DFT results

monoclinic Sn2P2S6 [Pc] (on the r2SCAN structure) was studied in G0W0@r²SCAN, where its theoretical min. direct gap equals 3.35 eV.
trigonal Rb2ZrF6 [P-3m1] was studied in HSE06+D3, where its theoretical min. direct gap equals 9.25 eV.
θ-CuAl2 [I4/mcm] was studied in SCAN, where its bulk modulus K equals 117 GPa. When it is measured, the bulk modulus is 117 GPa (powder, equation of state fit).
Within revPBE+D3, thortveitite-type Mn2P2O7 [C2/m] (remark: D3 may have made this false) is found to have an ε_s of 11.8. When it is measured, the static permittivity is 7.34 (ceramic, microwave frequency).